tetragonal LiMnGaF₆ (P4₂nm) was studied in r2SCAN+U, where its energy of formation equals -3.0 eV/atom. CsNaCl2 (Fddd) was studied in PBE, where its energy of formation equals -1.8 eV/atom. cubic La₂CdTe₄ (Fd-3m) was studied in r2SCAN+rVV10, where its energy of formation equals -1.4 eV/atom. Within PBE, hexagonal Hf₅Ga₃ (P6₃/mcm) is found to have an energy of formation of -0.4 eV/atom. In the lab, it shows a formation enthalpy of -0.4705 eV/atom (298 K, direct synthesis calorimetry). Within r2SCAN+U, tetragonal HgFe₂OF₅ (I-4m2) is found to have an energy of formation of -2.2 eV/atom. Ca3Y2Mn4O11 (P1) was studied in r2SCAN+U, where its energy of formation equals -2.8 eV/atom. Within PBE, tetragonal CsAs₄F₁₃ (I-4) is found to have an energy of formation of -2.3 eV/atom. tetragonal Mg₁₀Ni₅O₁₆ (I4/mmm) was studied in r2SCAN+U, where its energy of formation equals -2.3 eV/atom. orthorhombic CsMoO₂F₃ (Imma) was studied in r2SCAN, where its energy of formation equals -2.7 eV/atom. orthorhombic CuMg₂AlSe₄ (Pmn2₁) was studied in r2SCAN, where its energy of formation equals -1.1 eV/atom. Within r2SCAN, Ba2NiGe3 (P-62m) is found to have an energy of formation of -0.5 eV/atom. orthorhombic Cs₂Li₃GaS₄ (C222) was studied in PBE, where its energy of formation equals -1.3 eV/atom. RbFe2P2 (I4/mmm) (no spin) was studied in r2SCAN+rVV10, where its energy of formation equals -0.4 eV/atom. Hf2CoOs (Fm-3m) was studied in r2SCAN, where its energy of formation equals -0.6 eV/atom. Within r2SCAN, Ca2IrSi2 (C2/c) is found to have an energy of formation of -0.7 eV/atom. Within r2SCAN, CaCu5-type ThFe₅ is found to have an energy of formation of 0.0 eV/atom.